Computed values

At the PET-MAD-S 1.6 (machine-learned potential) level, AlRu (R-3m) shows an average volume per atom of 13.2 Å^3/atom. Experiment gives AlRu (Pm-3m) a volume of 13.39 Å³/atom (diffraction).
At the PET-OMat-S (machine-learned potential) level, NiZnAs2Te2 (Pmn21) (remark: doubtful: it relaxed to a cell whose proportions differ from the given one's by over 8%) shows an average volume per atom of 26.1 Å^3/atom.
According to SevenNet-0 (machine-learned potential), hexagonal HfMoN2 (P-6m2, No. 187) has an average volume per atom of 12.8 Å^3/atom.
According to PBE+D3(BJ), Bi2Te3-type In2Te3 (R-3m) has an average volume per atom of 30.0 Å^3/atom. Experimentally, In2Te3 (F-43m) has a volume of 35.18 Å³/atom (diffraction).
According to LDA, wurtzite germanium carbide has an average volume per atom of 11.7 Å^3/atom.
According to LDA, triclinic InB2Al3N6 (P1, No. 1) has an average volume per atom of 9.8 Å^3/atom.
At the SevenNet-l3i5 (machine-learned potential) level, CsTiICl2 (P4/mmm) shows an average volume per atom of 31.8 Å^3/atom.
According to optB88-vdW, orthorhombic Sn3Ge3Si2 (Fmm2, No. 42) has an average volume per atom of 27.5 Å^3/atom.